{"compound": "beta-KCeF₄", "method": "r²SCAN+U and HSE06", "highest polar longitudinal frequency [cm-1]": 425}
{"compound": "ScNbPt2Sn2", "space_group": "Pmn21", "method": "r²SCAN", "remark": "signs depend on the cell's orientation", "ions' part of the Pockels coefficient (r51) [pm/V]": 0.67, "ions' part of the Pockels coefficient (r13) [pm/V]": 0.63, "ions' part of the Pockels coefficient (r42) [pm/V]": -0.49, "ions' part of the Pockels coefficient (r23) [pm/V]": -0.47, "ions' part of the Pockels coefficient (r33) [pm/V]": -0.08}
{"compound": "BaAgAuSiTe₄", "space_group": "C2", "method": "r²SCAN + SOC", "remark": "The undoped crystal's own electrons and holes change the coefficient by 10 μV/K or more up to 10¹⁸ per cm³ at 300 K, up to 10¹⁹ at 600 K and up to 10¹⁹ at 900 K, and the second set's often at heavier doping and lower temperature too. Those values hang on the gap, and on giving electrons and holes the same relaxation time. r2SCAN usually makes a gap too narrow. HSE06 gives these bands a gap of 0.44 eV", "undoped conductivity over relaxation time (best conducting, 300 K) [×10¹⁸ per Ω m s]": 0.020, "undoped conductivity over relaxation time (best conducting, 600 K) [×10¹⁸ per Ω m s]": 0.52, "undoped conductivity over relaxation time (best conducting, 900 K) [×10¹⁸ per Ω m s]": 1.9, "undoped conductivity over relaxation time (second, 300 K) [×10¹⁸ per Ω m s]": 0.013, "undoped conductivity over relaxation time (second, 600 K) [×10¹⁸ per Ω m s]": 0.40, "undoped conductivity over relaxation time (second, 900 K) [×10¹⁸ per Ω m s]": 1.5}
{"compound": "CsMn4Cl9", "space_group": "I41/a", "method": "r²SCAN+U+rVV10", "remark": "without LO-TO splitting", "highest zone-center phonon [cm-1]": 274}
{"compound": "BiNbO₄", "space_group": "Cmc2₁", "method": "r²SCAN", "remark": "has imaginary modes; without LO-TO splitting", "highest zone-center phonon [cm-1]": 876, "lab value": "BiNbO4 (Pnna): highest zone-centre phonon = 894 cm⁻¹ (powder, Raman scattering at room temperature)"}
{"compound": "BiSeI", "space_group": "Pnma", "method": "r²SCAN+rVV10", "formation energy [eV/atom]": -0.49, "lab value": "formation enthalpy = -27.2 kcal/mol (vapour pressure measurement)"}
{"compound": "6-MnP₄", "system": "n-type carriers", "method": "r²SCAN + SOC", "remark": "The undoped crystal's own electrons and holes change the coefficient by 10 μV/K or more up to 10¹⁸ per cm³ at 600 K and up to 10²⁰ at 900 K, and the second set's often at heavier doping and lower temperature too. Those values, of which some even have their sign reversed, hang on the gap, and on giving electrons and holes the same relaxation time. r2SCAN usually makes a gap too narrow. HSE06 gives these bands a gap of 1.61 eV", "Seebeck coefficient at 600 K (doping 1e+18 per cm³) [μV/K]": -422, "Seebeck coefficient at 600 K (doping 1e+19 per cm³) [μV/K]": -522, "Seebeck coefficient at 600 K (doping 1e+20 per cm³) [μV/K]": -330, "Seebeck coefficient at 600 K (doping 1e+21 per cm³) [μV/K]": -139}
{"compound": "NdOF", "space_group": "Pnma", "method": "r²SCAN", "isochoric specific heat at 298 K [J/(g K)]": 0.355}
{"compound": "CsCl-type ScAg", "method": "r²SCAN", "superconducting gap [meV]": 0.027, "London penetration depth [nm]": 44, "coherence length [nm]": 3100, "Sommerfeld coefficient with phonon enhancement [mJ/(K² mol of formula units)]": 4.5, "states of both spins at Fermi level [per eV per atom]": 0.68, "plasma energy [eV]": 5.4}
{"compound": "CaPtF6", "space_group": "R-3", "system": "at 300 K", "method": "r²SCAN", "lattice thermal conductivity [W/(m K)]": 1.8, "isotopically pure lattice thermal conductivity [W/(m K)]": 1.8, "lattice thermal conductivity in 100 nm grains [W/(m K)]": 1.7, "lattice thermal diffusivity [mm²/s]": 0.78, "isochoric heat capacity [MJ/(m³ K)]": 2.34, "heat capacity weighted anharmonic linewidth percent of frequency": 6.2}
{"compound": "SrLaON", "space_group": "R3m", "method": "r²SCAN", "isochoric specific heat at 298 K [J/(g K)]": 0.349}
{"compound": "Ti₃Sn₇O₂₀", "space_group": "Cmmm", "system": "at 600 K", "method": "r²SCAN", "lattice thermal conductivity (a) [W/(m K)]": 7.3, "lattice thermal conductivity (b) [W/(m K)]": 6.8, "lattice thermal conductivity (c) [W/(m K)]": 8.8}